hexagonal Pt3B (#182) by DFT-r2SCAN => lattice constant a 5.045 Å, lattice parameter c 4.971 Å
tetragonal Cu3Zn (#139) by DFT-r2SCAN => lattice constant a 3.594 Å, lattice parameter c 7.375 Å
triclinic Rh7In3 (#2) by DFT-r2SCAN => lattice constant a 4.051 Å, unit cell dimension b 5.545 Å, lattice parameter c 7.388 Å
Hf3Pd2CuZn3 (P-62m), In substituting for Zn, 11.1% In by DFT-r2SCAN => lattice constant a 7.181 Å, lattice parameter c 3.362 Å, average of the 4 shortest interatomic distances from the doping site 2.686 Å, per-atom volume change ΔV/V0 1.444 %
tetragonal Pt5TlAs (#123) by DFT-r2SCAN => lattice constant a 4.039 Å, lattice parameter c 7.202 Å
rhombohedral NaCd4As3 (#166), substitutional Bi impurity at the Cd site (4-fold site), substitution level 1/16 by DFT-r2SCAN => lattice constant a 4.518 Å, lattice parameter c 34.15 Å, average of the 4 shortest interatomic distances from the doping site 2.926 Å, per-atom volume change ΔV/V0 2.404 %
TiNiSi-type YPdAl by DFT-r2SCAN => lattice constant a 6.942 Å, unit cell dimension b 4.447 Å, lattice parameter c 7.701 Å, mass density 6.210 g/cm³, average nearest-neighbor distance ⟨dNN⟩ 2.684 Å, minimum nearest-neighbour distance 2.598 Å
monoclinic CaAg2ZnF8 (#12) by DFT-r2SCAN => lattice constant a 7.209 Å, unit cell dimension b 6.888 Å, lattice parameter c 6.944 Å, mass density 4.576 g/cm³, average nearest-neighbor distance ⟨dNN⟩ 2.054 Å, β (conventional cell) 95.08 deg
D0c Pt3Al, substitutional Sb impurity at the Pt site (site 1 of 2), substitution level 1/24 by DFT-r2SCAN => lattice constant a 5.548 Å, lattice parameter c 7.770 Å, average of the 12 shortest interatomic distances from the doping site 2.819 Å, per-atom volume change ΔV/V0 1.327 %
hexagonal SnTe2 (#186) by r²SCAN+rVV10 => lattice constant a 4.150 Å, lattice parameter c 12.79 Å
double perovskite Ba2InTaO6 by DFT-HSE06 => lattice constant a 8.290 Å; vs experiment: a = 8.296 Å
cubic ScRhCoIn (#216), substitutional Ga impurity at the In site, substitution level 1/8 by DFT-r2SCAN => lattice constant a 6.261 Å, average of the 8 shortest interatomic distances from the doping site 2.642 Å, per-atom volume change ΔV/V0 -1.273 %
rhombohedral Mg3Zr2 (#166), substitutional Cd impurity at the Mg site (next to 9 Mg and 3 Zr), 16.7% Cd substitution by DFT-r2SCAN => lattice constant a 3.231 Å, lattice parameter c 38.40 Å, average of the 12 shortest interatomic distances from the doping site 3.171 Å, per-atom volume change ΔV/V0 -0.803 %
LaYRuPd (F-43m), Co substituting for Ru, 1 in 8 by DFT-r2SCAN => lattice constant a 7.048 Å, average of the 8 shortest interatomic distances from the doping site 3.048 Å, per-atom volume change ΔV/V0 -0.166 %
orthorhombic LaTa2N4 (#63), substitutional Lu impurity at the La site, substitution level 1/6 by DFT-r2SCAN => lattice constant a 3.179 Å, unit cell dimension b 10.29 Å, lattice parameter c 10.52 Å, average of the 6 shortest interatomic distances from the doping site 2.413 Å, per-atom volume change ΔV/V0 -1.200 %
Pb5Se2Te3 (Immm) by DFT-r2SCAN => lattice constant a 4.509 Å, unit cell dimension b 6.424 Å, lattice parameter c 22.59 Å